DFT results

When the (11-20) surface of NiCuSb2 (space group P-3m1) (6.1 Å film) is calculated with r2SCAN meta-GGA, the DOS within ~0.2 eV of E_F is 0.490 states/eV per atom.
When VNbO4 (space group Cmmm, #65) is calculated with r2SCAN meta-GGA, the V/N is 11 A^3/atom.
When the (001) surface of BiPO4 (space group Cmcm) (10.8 Å film) is calculated with DFT (PBEsol), the theoretical minimum vertical band gap is 3.893 eV.
When a (110) slab of L10 FeNi (slab thickness = 7.1 Å) is calculated with DFT (PBEsol) (remark: doubtful: it includes the strain energy of another functional's geometry), the E_surf is 2.8 J/m2.
Measurements on the (001) surface of Cu (Fm-3m) find a work function of 4.6 eV (single crystal, (001) face). We ran r2SCAN meta-GGA on a (001) slab of fcc copper (slab thickness = 3.6 Å) and found that its E_vac − E_F is 4.7 eV.
When a (100) slab of ε-SnCu3 (space group Pmmn, #59) (slab thickness = 8.5 Å) is calculated with WC, the E_vac − E_F is 4.6 eV.
We ran DFT (PBEsol) on the point defect Zn_In in chalcopyrite copper indium diselenide (space group I-42d, #122) (1 out of 8) and found that its theoretical energy gap between occupied and unoccupied states is 0.000 eV.
We ran DFT-LDA on a free-standing 2D crystal of Ga2TeSe (space group P63mc, #186) (2L) (remark: doubtful) and found that its CBM depth below vacuum is 4.0 eV.
We ran DFT (PBEsol) on a (11-20) slab of WC-type molybdenum phosphide (slab thickness = 9.6 Å) and found that its DOS within ~0.2 eV of E_F is 0.901 states/eV per atom.
We ran LAK on Be4SeS3 (space group P-43m, #215) and found that its V/N is 15 A^3/atom.
When a (100) slab of Co2GeSi (space group C2/m, #12) (slab thickness = 5.8 Å) is calculated with DFT (PBEsol), the DOS within ~0.2 eV of E_F is 0.785 states/eV per atom.
When Sc4YN5 (space group C2/m, #12) is calculated with MACE-MPA-0 (machine-learned potential), the E_form is -1.9 eV/atom.
We ran DFT (PBE) on ZrGeSi4N8 (space group Pm) and found that its V/N is 12 A^3/atom.
In experiments on the (110) surface of Al (Fm-3m), the work function is 4.3 eV (fcc, (110) face, ultraviolet photoemission). We ran PBEsol+D3(BJ) on a (110) slab of fcc aluminum (slab thickness = 4.3 Å) and found that its E_vac − E_F is 4.3 eV.
We ran DFT (PBEsol) on a neutral La-on-Ga antisite in rhombohedral LaGaO3 (space group R-3c) (30-atom cell, from the pure elements) and found that its ΔE_f is 0.0 eV.
We ran DFT-LDA on the neutral point defect Ge_Si (site 1 of 2) in SnSiGe2 (space group R3m, #160) (supercell of 32 atoms) and found that its average outward relaxation of the first-neighbor shell around the defect is 0.035 angstrom and its maximum host-atom displacement Δr_max is 0.041 angstrom.